DFT results

At the DFT (PBE) level, CaFCl (space group P4/nmm) (biaxial ε$_{∥}$ = +1.5%, (001) plane) shows a volume of 17.8 Å³ per atom. Measurements on unstrained CaFCl (P4/nmm) find a volume of 17.23 Å³/atom (diffraction).
According to PET-OMat-S (machine-learned potential), the rhenium molybdenum oxide ReMoO$_{6}$ (space group P4/mmm) (biaxial ε$_{∥}$ = +2.4%, (001) plane) has a volume of 14.4 Å³ per atom.
At the MACE-MPA-0 (machine-learned potential) level, Si$_{2}$GeSn (space group P3m1) shows a lowest optical phonon at the zone centre (negative if imaginary) of 76.39 cm⁻¹.
At the rigid-ion Morse (force field) level, SnO2 (space group R32) shows a lowest optical phonon at the zone centre (negative if imaginary) of 56.57 cm⁻¹.
At the PBE+U level, the lithium magnesium manganese oxide LiMg$_{2}$Mn$_{3}$O$_{8}$ (space group R3m) shows a lattice constant a of 5.949 Å and a lattice constant c of 14.55 Å.
According to DFT (PBE), CdHgSTe (space group Pmm2) (biaxial ε$_{∥}$ = -0.5%, (001) plane) has a longest distance from S to its first shell of neighbours of 2.646 Å and a strain normal to the (001) plane of 0.720 %.
At the HSE06@PBE level, Al2SbAs (space group R3m) (-2.4% biaxial strain in the (0001) plane) shows a theoretical band gap of 1.08 eV.
At the r2SCAN meta-GGA level, LaYO3 (space group P-3m1) (+3.6% biaxial strain in the (0001) plane) shows a static dielectric constant of 32.6. When LaYO3 (Pnma) is measured, the static permittivity is 29 (film, La2O3 and Y2O3 combined 1:1).